Simulation summary

## VWIn (space group #156)
MS-PBEl results
mean atomic volume: 16.4 Å3/atom

## Pb2IrO4 (space group I4/mmm)
LDA results
mean atomic volume: 13.8 Å3/atom

## PdNi4 (space group #12)
r²SCAN results
mean atomic volume: 11.5 Å3/atom

## SrPtAl2 (space group #11)
PBEsol results
mean atomic volume: 21.7 Å3/atom

## alpha-PbO2-type MgH2, under uniaxial strain of -0.8% in the [010] direction
r²SCAN results
mean atomic volume: 9.8 Å3/atom
measured: unstrained MgH2 (P42/mnm): volume = 10.27 Å³/atom (diffraction)

## BaNiGe2 (space group Cmcm)
HSE06 results
mean atomic volume: 21.6 Å3/atom

## Sr3CuIrO6 (space group C2/c)
PET-OMat-S (machine-learned potential) results
mean atomic volume: 14.2 Å3/atom
measured: volume = 13.74 Å³/atom (diffraction)

## RbMnAs (space group #129)
BEEF-vdW results
remark: doubtful: this method may have relaxed the cell to another structure than the given one
mean atomic volume: 33.1 Å3/atom
measured: volume = 26.02 Å³/atom (diffraction)

## YZnPSe (space group #166)
HSE06+D3 results
mean atomic volume: 23.2 Å3/atom

## NiIr2Se4 (space group #12), under uniaxial strain of -0.8% in the [001] direction
PBEsol results
mean atomic volume: 17.6 Å3/atom

## Sr2TiPtO6 (space group P4/mcc)
r²SCAN results
mean atomic volume: 12.2 Å3/atom

## V6CSb (space group R-3)
MACE-MPA-0 (machine-learned potential) results
mean atomic volume: 13.4 Å3/atom